Computed values

Li₂Mg₅Ni₃O₁₀ (P1̄) / DFT (r2SCAN) / volume 9 Å³ per atom
lucabindiite (KAs₄O₆Cl) / DFT (r2SCAN) / electronic permittivity by r2SCAN 3.53
MoN (Pnma) / DFT (PBEsol) / magnetic moment 0.0 μB per atom
monoclinic Gd2O3 (C2/m) / r2SCAN+rVV10 / density 8.42 g/cm³ / energy above competing phases 7 meV/atom / cohesive energy 7.19 eV/atom; vs measured: density = 8.298 g/cm³ (monoclinic)
CrMo₂O₆ (P2₁/c) / DFT (PBE) / density 5.79 g/cm³ / cohesive energy 5.87 eV/atom / states at Fermi level 0.29 per eV per atom
CeGa₂ (Imma) / DFT (PBE) / formation energy -0.6 eV per atom; vs measured: CeGa2 (P6/mmm): formation enthalpy = -213.3 kJ/mol (high-temperature direct synthesis calorimetry)
antifluorite Rb2Se (Fm-3m) / r2SCAN+rVV10 / bulk modulus 16 GPa
Cr(OH)₂F·H₂O (P2₁) / r2SCAN+U+rVV10 / largest atomic moment 2.42 μB / magnetisation 0.00 T / lead of parallel spins over the best other order -17 meV per magnetic atom
Sr₂FeRhO₆ (P6̄m2) / DFT (r2SCAN) / calculated band gap 0.3 eV
IrVO₄ (Cmcm) / r2SCAN+U / magnetic moment 0.0 μB per atom
Tl₂HgGeTe₄ (I4̄2m) / DFT (r2SCAN) / formation energy -0.3 eV per atom
Ra3In2O5Cl2 (I4/mmm) / DFT (r2SCAN) / formation energy -2.4 eV per atom
KSnSb (P6₃mc) / r2SCAN+rVV10 / volume 36 Å³ per atom; vs measured: volume = 35.89 Å³/atom (diffraction)
Mn3HF5 (Pmn21), start: HSE06 / DFT (HSE06) / band gap of the HSE06 run from which G0W0 starts 4.93 eV
titanyl sulfate (Pnma) / hybrid DFT (HSE06) / formation energy -2.2 eV per atom; vs measured: TiO(SO4) (phase not stated): formation enthalpy = -1637 kJ/mol (298 K)
CsCl-type barium telluride / DFT (PBE) / density 5.76 g/cm³ / cohesive energy 3.81 eV/atom; vs measured: BaTe (Fm-3m): cohesive energy = 707 kJ/mol (heats of formation); BaTe (phase not stated): density = 5.13 g/cm³ (cubic)
sodium manganese dioxide (I4₁/a) / DFT (r2SCAN) / volume 11 Å³ per atom; vs measured: NaMnO2 (C2/m): volume = 10.70 Å³/atom (diffraction)
LuYAl₂O₆ (Pmc2₁) / DFT (PBE) / formation energy -3.3 eV per atom
rubidium peroxide (Immm) / DFT (r2SCAN) / density 3.81 g/cm³ / energy above competing phases -93 meV/atom / cohesive energy 2.92 eV/atom; vs measured: density = 3.65 g/cm³ (273 K)
Ba2V3RuAs4 (C2/m) / DFT (r2SCAN) / calculated band gap 0.0 eV
LiMnF4 (P21/c), element: Li / r2SCAN+U / mean binding energy of the Li 5.79 eV per atom / mean voltage for removing all the Li 5.79 V / swelling with the Li, against the emptied crystal 11.9 % / energy above rivals with all the Li removed 43 meV per atom / specific energy as a cathode for Li 1125 Wh/kg
TiBe₂Ge (I4/mmm) / DFT (r2SCAN) / formation energy -0.2 eV per atom
BaHfN₂ (P4/nmm) / HSE06 with spin-orbit coupling / band gap with spin-orbit coupling in HSE06 2.23 eV / spin splitting at the valence edge in HSE06 0.000 meV / Rashba coefficient of the valence edge in HSE06 0.00 eV Å / spin splitting at the conduction edge in HSE06 0.000 meV / Rashba coefficient of the conduction edge in HSE06 0.00 eV Å / valley splitting of the valence edge in HSE06 0.000 meV; vs measured: band gap = 2.17 eV (polycrystal, optical absorption edge)
AgRhP₂Se₆ (P3̄1c) / an optimally tuned hybrid with spin-orbit coupling / calculated band gap 1.6 eV